Simulation summary

WPtAg [P4/nmm, tetragonal], +1.2% biaxial strain parallel to (001) by HSEsol => atomic volume 15.7 A^3/atom
AlGa3N2PAs [Cm, monoclinic] by SevenNet-l3i5 (machine-learned potential) => atomic volume 16.1 A^3/atom
Ti3Au [P4/mmm] by rMS-RPBEl => atomic volume 17.1 A^3/atom [measured: Ti3Au (Pm-3m): volume 17.83 Å³/atom (diffraction)]
V2GaC [R-3m, rhombohedral] by r2SCAN meta-GGA => atomic volume 11.9 A^3/atom
Zr3S2Se4 [R3], at 1 GPa by rVV10 => atomic volume 24.4 A^3/atom
KLi2As [R-3m, rhombohedral] by MS2 => atomic volume 23.4 A^3/atom
BaSrAg2Zn2 [P-3m1, trigonal] by MS-B86bl => atomic volume 28.0 A^3/atom
ordered Sc0.5Al0.5N [P4/nmm, tetragonal] by SOGGA11 => atomic volume 10.0 A^3/atom
V2NbFe [Fm-3m, cubic] by DFT (PBEsol) => atomic volume 13.1 A^3/atom
Sn2S3 [R-3m, rhombohedral] by r²SCAN+rVV10 => atomic volume 23.1 A^3/atom [measured: Sn2S3 (Pnma): volume 23.28 Å³/atom (diffraction)]
ordered W0.5Mo0.5O2 [Cmmm, orthorhombic] by r²SCAN-L => atomic volume 11.1 A^3/atom
Ta2V [P4/nmm, tetragonal] by HSEsol => atomic volume 16.1 A^3/atom